First-principles data

[r²SCAN+rVV10] tetragonal Rb2ThI2Cl4 in I4/mmm, #139: volume per atom = 36.9 A^3/atom
[r²SCAN+rVV10] monoclinic Pt2SnO6 in C2/m, #12: volume per atom = 12.0 A^3/atom
[r²SCAN+rVV10] triclinic CsH2TeCl8 in P-1, #2: volume per atom = 25.6 A^3/atom
[r2SCAN meta-GGA] orthorhombic Nb2P in Pmma, #51: volume per atom = 16.0 A^3/atom [experiment: volume = 15.89 Å³/atom (diffraction)]
[r2SCAN meta-GGA] cubic Ni3AuN in Pm-3m, #221: volume per atom = 11.0 A^3/atom
[r2SCAN meta-GGA] tetragonal La2TlGe2 in P4/mbm, #127: volume per atom = 27.2 A^3/atom
[r2SCAN meta-GGA] orthorhombic Ca4N2Te in Cmcm, #63: volume per atom = 21.3 A^3/atom
[r²SCAN+rVV10] rhombohedral Rb6PbCl8 in R-3, #148: volume per atom = 33.3 A^3/atom
[r2SCAN meta-GGA] cubic Ba12Au6Sn in Im-3, #204: volume per atom = 40.7 A^3/atom
[r2SCAN meta-GGA] orthorhombic SmTmS3 in Pnma, #62: volume per atom = 21.8 A^3/atom
[r2SCAN meta-GGA] orthorhombic Yb2Ga in Pnma, #62: volume per atom = 25.9 A^3/atom
[r2SCAN meta-GGA] hexagonal Zr3CuAl3Ge2 in P-62m, #189: volume per atom = 17.0 A^3/atom
[r²SCAN+rVV10] rhombohedral RbNa2Au3As2 in R-3m, #166: volume per atom = 24.0 A^3/atom
[r²SCAN+U] monoclinic CsRb2NpCl6 in P21/c, #14: volume per atom = 37.2 A^3/atom
[r2SCAN meta-GGA] rhombohedral Sr3IO6 in R-3, #148: volume per atom = 16.8 A^3/atom
[r²SCAN+rVV10] monoclinic KCuIrBr6 in C2, #5: volume per atom = 29.5 A^3/atom
[r2SCAN meta-GGA] orthorhombic Au10Al2Bi in Fmmm, #69: volume per atom = 19.0 A^3/atom
[r2SCAN meta-GGA] orthorhombic Ni14RhPt in Amm2, #38: volume per atom = 11.2 A^3/atom
[r²SCAN+rVV10] C21H14O2Se in P1: volume per atom = 10.2 A^3/atom [experiment: volume = 10.96 Å³/atom (293 K, diffraction)]
[r2SCAN meta-GGA] tetragonal SrAlSn3 in I4mm, #107: volume per atom = 28.7 A^3/atom
[r²SCAN+rVV10] Y10NiSb5 in Pmc21: volume per atom = 27.2 A^3/atom
[r2SCAN meta-GGA] Ta2Ni3Pt4 in C2/m: volume per atom = 14.1 A^3/atom
[r2SCAN meta-GGA] Ni6Zn2N in P4/mmm: volume per atom = 10.6 A^3/atom
[r2SCAN meta-GGA] monoclinic K2CdZn2S4 in C2/m, #12: volume per atom = 23.1 A^3/atom